At the HSE06 level, LuGaSn2 in P4/nmm shows a B0 of 64 GPa.
According to WC, osmium tetraphosphide in C2221 has a hole effective mass (harmonic mean over directions) of 0.341 m_e.
According to HSE06, MoO2 in Pa-3 (+2.4% shear strain between [001] and [110]) has a max. atomic spin moment ms of 2.021 μB.
At the r²SCAN+SOC level, 1T-palladium diselenide in P-3m1 shows an atomic volume of 20.5 Å³/atom. In experiments on PdSe2 (Pbca), the volume is 21.20 Å³/atom (diffraction).
At the PBEsol+SOC level, PtCu3Al4 in Im-3m shows an electronic DOS in a window of about ±0.2 eV centered on the Fermi energy of 0.214 states/eV per atom.
At the r2SCAN level, vanadium monoxide in P4/nmm shows a calculated energy gap of 0.00 eV.
According to PBEsol, TaCu6Al5 in Cmmm (+2.4% biaxial strain in the (001) plane, other dimensions held) has an electronic DOS in a window of about ±0.4 eV centered on the Fermi energy of 0.409 states/eV per atom, a ΔE vs. the undeformed cell of 12.70 meV/atom and an average in-plane stress (tensile positive) of 5.953 GPa.
According to HSE06, IrCu6 in C2/m has a calculated energy gap of 0.00 eV.
According to r2SCAN, ordered KAl0.5Ga0.5Se2 in P1 has an enthalpy of formation of -1.21 eV per atom.
At the PBEsol+D3 level, Zn7STe6 in I-4m2 shows a hole effective mass (harmonic mean over directions) of 0.210 m_e.
At the r²SCAN-L level, TiSiC2 in R3m shows an enthalpy of formation of -0.20 eV per atom.
According to TM, ordered ZrTaSe3.5Te0.5 in Pm has an electronic DOS in a window of about ±0.4 eV centered on the Fermi energy of 0.420 states/eV per atom.
According to HSE06, LaPdPtGe2 in C2 has a calculated energy gap of 0.00 eV.
According to SOGGA, C20H16Br4FeS8Se8 in P-1 has an electronic DOS in a window of about ±0.4 eV centered on the Fermi energy of 0.128 states/eV per atom, a DOS spin polarization near EF of -43.70 % and a max. atomic spin moment ms of 3.610 μB.
According to PBEsol, Cu4BeZnGe2Se6Te2 in Pm (-1.6% biaxial strain in the (001) plane) has an atomic volume of 21.5 Å³/atom.
At the PBEsol level, Ga2Al2NAs3 in P-4m2 (+0.75% biaxial strain in the (001) plane) shows a calculated direct band gap of 0.425 eV.